Computed values

Q: What does DFT-PBEsol give for a (110) surface slab of CoAl (approximately 8 Å thick, with Fe on the outermost Al sites)?
A: The nearest-neighbor distance averaged over all atoms is 2.401 angstrom, the height difference Δz between the highest and lowest atoms is 5.942 angstrom and the d$_{NN}$ between a substituted site and the rest of the film is 2.389 angstrom.

Task: estimate the DFT-PBEsol result for orthorhombic ZrGeTe$_{4}$ in Cmc2$_{1}$.
Answer: cell length a 3.955 angstrom, cell parameter along the b axis 15.87 angstrom, c-axis length 10.88 angstrom, ρ 6.558 g/cm3, nearest-neighbor distance averaged over all atoms 2.731 angstrom and shortest interatomic distance d$_{min}$ 2.678 angstrom
In the lab, ZrGeTe4 (Cmc21) shows a = 3.986, b = 15.95, c = 11.021 Å (orthorhombic layered, single crystal XRD, on the paper's own axes).

Q: What does DFT-r2SCAN give for the V$_\text{Te}$[0] defect (next to 1 S) in a sheet of Hf$_{2}$Te$_{3}$S$_{3}$ (simulation box of 32 atoms)?
A: The electronic density of states near the Fermi level (within about 0.4 eV) is 0.156 states/eV per atom.

Task: estimate the HSE06@PBE result for a freestanding sheet of monoclinic BiSbSeTe$_{2}$ in Pm (1 ML) (remark: doubtful).
Answer: electron affinity (EA) 4.45 eV

Task: estimate the DFT-r2SCAN result for the oP10-FeB$_{4}$(010) surface (7.9 Å thick layer).
Answer: electronic density of states near the Fermi level (within about 0.2 eV) 0.295 states/eV per atom, spin polarization around the Fermi energy -33.03 % and maximum local spin moment 1.106 μ_B

Q: What does HSE06@PBE give for Ge substituting for Bi in tetragonal BiOI in P4/nmm (1 in 8)?
A: The calculated occupied-unoccupied gap is 0.986 eV, the total spin magnetic moment of the cell is 1 μ_B and the maximum local spin moment is 0.202 μ_B.

Q: What does MACE-MPA-0 (machine-learned potential) give for Rb2Cu2Ti2P3N in Fmm2?
A: The highest Γ-point phonon frequency of the simulation cell is 537.0 cm⁻¹.

Task: estimate the PET-OMAD-S (machine-learned potential) result for the (010) surface of ZrTiC2 in Pmmn (7.2 Å film).
Answer: surface energy σ 2.68 J m⁻²

Q: What does DFT-PBE give for the tetragonal RuNiSi$_{4}$(101) surface in P4/mmm (12.8 Å thick layer)?
A: The surface energy σ is 0.98 J m⁻².

Q: What does DFT-PBE give for orthorhombic ScNbSi$_{4}$ in Amm2?
A: The cell volume per atom is 15.8 Å³/atom.

Q: What does DFT-r2SCAN give for a (100) surface slab of ZrTiO$_{4}$ (film thickness ~10 Å)?
A: The ionisation energy is 6.63 eV.

Task: estimate the DFT-PBEsol result for In2GaAlSb3As in Pmm2 (remark: doubtful: it includes the strain energy of another functional's geometry).
Answer: formation energy referenced to the Pmm2 phases of In$_{2}$GaAlSb$_{4}$ and In$_{2}$GaAlAs$_{4}$ 22.01 meV per atom